DFT (PBE) run on Ti2GaAl (space group #47), Ti-site Ta (Ta_Ti), 12.5% Ta doping, +1% biaxial strain in the (001) plane ({100} in the parent tetragonal cell) finished: unit cell dimension a = 2.853 angstrom, lattice parameter b = 4.070 angstrom, c = 5.590 angstrom, mean dopant-site bond length (CN = 12) = 2.846 angstrom, relative change in volume per atom = 0.369 %
optB88-vdW run on Mo finished: density of states within about 0.2 eV of the Fermi energy = 0.627 states/eV per atom, Fermi velocity averaged over the Fermi surface = 8.194 10⁵ m/s
optB86b-vdW run on Si2CGe (space group R3m), (11-20) surface, 10.1 Å film finished: WF = 4.57 eV
DFT (PBE) run on MgMnS2 (space group #6) finished: computed largest energy gap near the Fermi level = 0.945 eV, computed occupied-unoccupied gap = 0.945 eV
DFT (PBEsol) run on MnCoSb4 (space group #10), (110) face, 5.7-Å-thick slab finished: density of states within about 0.2 eV of the Fermi energy = 0.559 states/eV per atom, spin polarization near EF = -22.18 %, largest atomic spin magnetic moment = 0.397 Bohr magnetons
DFT (PBE) run on Co2Cu2In3Al3 (space group #6) finished: mean atomic volume = 16.5 Å³ per atom
DFT (PBEsol) run on Hf3Zr2N5 (space group #71), neutral missing N atom (v_N) (site 2 of 3), 30-atom simulation cell finished: density of states within about 0.4 eV of the Fermi energy = 0.305 states/eV per atom
DFT (r2SCAN) run on zircon-type HfSiO4, (110) face, 7.0-Å-thick slab finished: E_vac − E_VBM = 8.22 eV
PET-OMat-S (machine-learned potential) run on InGa5P3SbAs2 (space group #6) finished: Hill-averaged shear modulus GH = 37.06 GPa, E_Hill = 92.09 GPa, ω_max(Γ) of the simulation cell = 345.6 cm^-1, E_mix (ref. InGa5P3As3 and InGa5P3Sb3, both Pm) = 6.895 meV/atom
optB88-vdW run on TiTaC2 (space group #123), (110) face, 6.6-Å-thick slab finished: computed E_gap = 0.00 eV
DFT (PBE) run on Ga5As3Sb2 (space group #8), neutral Ga-on-Sb antisite (Ga_Sb) (site 2 of 2), 30-atom simulation cell finished: computed occupied-unoccupied gap = 0.000 eV
SevenNet-0 (machine-learned potential) run on Ga2AlP2As (space group Cm) finished: mean atomic volume = 21.7 Å³ per atom
PET-OMAD-S (machine-learned potential) run on PtSn4 (space group #68) finished: mean atomic volume = 23.4 Å³ per atom; vs experimental value: volume 23.39 Å³/atom (diffraction)
SCAN run on TaNb2N3 (space group #31), N-site S (S_N) (next to 5 Nb and 1 Ta), 16.7% S doping finished: density of states within about 0.4 eV of the Fermi energy = 0.184 states/eV per atom
DFT (LDA) run on hcp Al (space group #194), (11-20) face, 5.7-Å-thick slab finished: density of states within about 0.2 eV of the Fermi energy = 0.457 states/eV per atom
rev-vdW-DF2 run on 2H-WSe2 (space group P63/mmc), neutral Li interstitial, 24-atom cell, Se-rich finished: formation energy E_f = -0.05 eV